Computed values

PET-OMat-S (machine-learned potential) run on cubic K3Bi [Fm-3m] finished: isotropic shear modulus μ (Hill approximation) = 5.79 GPa, Hill-averaged Young's modulus = 14.92 GPa, elastic stiffness c11 = 14.51 GPa, elastic stiffness c12 = 10.32 GPa, elastic stiffness c44 = 11.10 GPa, Poisson's ratio ν_H in the Hill approximation = 0.288
DFT-PBEsol run on Fe4Ba2P3Br3 [Amm2], -1.5% uniaxial strain along [100] finished: largest P–ligand distance in the first coordination shell = 2.338 Å, mean lateral strain ε_lat = 0.557 %
DFT-PBEsol run on LaCd4Sr [F-43m] finished: N(E) within ~0.2 eV of E_F = 0.551 states/eV per atom
DFT-PBEsol run on Al2GaYN4 [Pmm2], on the lattice of YScAl2N4 finished: theoretical lowest direct band-gap energy E_dir = 0.708 eV
DFT-PBEsol run on Ag2Se [I4/mmm], -1% biaxial strain in the (001) plane finished: theoretical electronic band gap = 0.0 eV [observed: unstrained Ag2Se (P212121): band gap 0.15 eV]
BLYP run on ZnCoPb2S4 [P4/mmm] finished: magnetic moment per atom = 0.2 Bohr magnetons per atom
CHGNet 0.3.0 (machine-learned potential) run on Zr3HfO8 [C2/m] finished: V/N = 13 Å3/atom
DFT-PBE run on Ga4PBi2Sb [I-42m], at 0.5 GPa finished: V/N = 29 Å3/atom
PBE+D3(BJ) run on VBiP2Br2 [P-6m2] finished: heat of formation = -0.4 eV/atom
DFT-PBE run on Fe2C [Pnnm], no spin (remark: doubtful: it includes the strain energy of another functional's geometry) finished: energy relative to the ferromagnetically initialized state = 183.8 meV per Fe atom
DFT-PBE run on NbTa2Si6 [C222] finished: heat of formation = -0.5 eV/atom
rSCAN run on Bi2Te3 [R-3m] finished: theoretical electronic band gap = 0.4 eV [observed: band gap 0.15 eV (0 K)]